First-principles data

When SnCs2Cl6 (Fm-3m) is measured, the optical gap is 4.39 eV (powder, UV-vis absorption edge). With QSGW, we obtain for vacancy-ordered double perovskite SnCs2Cl6 a least direct gap by QSGW of 6.42 eV.